First-principles data

## monoclinic V<sub>2</sub>TaNbO<sub>8</sub> (C2/m, monoclinic), uniaxially strained by +1.5% along [100]
DFT-PBE results
first-shell Nb bond distance (max.): 2.017 Å
mean lateral strain ε<sub>lat</sub>: -0.571 %

## tetragonal ZrVNiSi<sub>2</sub> (I-4m2, tetragonal)
DFT-PBEsol results
density: 5.899 g/cm³
mean NN distance: 2.446 Å
lattice parameter a: 3.752 Å
unit-cell edge length c: 10.28 Å
average distance from the Ni site to its 8 nearest neighbors: 2.500 Å

## rhombohedral ordered Al<sub>1.5</sub>Ga<sub>0.5</sub>O<sub>3</sub> (R-3, rhombohedral), +1% biaxial strain parallel to (0001)
PBE+D3(BJ) results
calculated direct band gap: 4.677 eV
observed: Al1.5Ga0.5O3 (alloy, R-3c): band gap = 7.88 eV (film, XPS energy-loss onset)

## orthorhombic CoWP (Pnma, orthorhombic), uniaxially strained by +0.5% along [010]
DFT (r2SCAN) results
volume per atom: 12.0 A^3/atom

## trigonal Ga<sub>2</sub>AlN<sub>3</sub> (P3m1, trigonal), ordered P3m1 structure with 33% unlike-atom pairs
revPBE results
calculated direct band gap: 2.571 eV
observed: Ga2AlN3 (alloy, P63mc): band gap = 4.09 eV (film, photoluminescence peak)

## trigonal Hf<sub>3</sub>Zr<sub>2</sub>S<sub>3</sub>Se<sub>7</sub> (P3m1, trigonal), -1.5% biaxial strain parallel to (0001)
rVV10 results
remark: doubtful: the gap is so narrow that the bands may be crossed or inverted
calculated direct band gap: 0.875 eV

## trigonal Pb<sub>2</sub>Bi<sub>2</sub>Se<sub>5</sub> (P-3m1, trigonal), +1% biaxial strain parallel to (0001)
rev-vdW-DF2 results
ΔE vs. the undeformed cell: 1.158 meV atom⁻¹
average of the two in-plane principal stresses (tension taken as positive): 0.744 GPa

## orthorhombic GaB<sub>7</sub>N<sub>4</sub>As<sub>4</sub> (Pmm2, orthorhombic), using the GaB<sub>7</sub>N<sub>4</sub>P<sub>4</sub> cell parameters
rev-vdW-DF2 results
mean NN distance: 1.590 Å
average distance from the As site to its 3 nearest neighbors: 1.866 Å

## tetragonal MgGeSi<sub>2</sub>N<sub>4</sub> (I-4, tetragonal)
PET-MAD-S 1.6 (machine-learned potential) results
volume per atom: 11.2 A^3/atom

## tetragonal Mn<sub>4</sub>PtNi<sub>5</sub> (P4/mmm, tetragonal)
PET-OMat-S (machine-learned potential) results
remark: without LO-TO splitting
highest Γ-point phonon frequency: 251 cm⁻¹

## Ta4NiAl11 (C222), -1% biaxial strain in the (001) plane
DFT (LDA) results
first-shell Al bond distance (max.): 2.867 Å
(001) out-of-plane strain: 0.337 %

## PbSrTi2O6 (P4/mmm)
MACE-MPA-0 (machine-learned potential) results
volume per atom: 12.4 A^3/atom

## tetragonal TiO<sub>2</sub> (P4<sub>2</sub>/mnm, tetragonal), using the SnO<sub>2</sub> cell parameters
DFT-PBEsol results
remark: doubtful
K<sub>0</sub>: 97 GPa
observed: TiO2 (rutile, P42/mnm): bulk modulus = 222 GPa (K' fixed at 4, high-pressure X-ray diffraction)

## Sr2HfSnO6 (P4/m)
DFT-PBE results
volume per atom: 13.9 A^3/atom

## rhombohedral AlInO<sub>3</sub> (R-3c, rhombohedral), +2% biaxial strain parallel to (0001)
revPBE+D3(BJ) results
calculated direct band gap: 1.748 eV

## TiHfCo2Si2 (P21/m)
DFT-PBE results
density of states N(E) averaged over approximately E<sub>F</sub> ± 0.4 eV: 0.763 states/eV per atom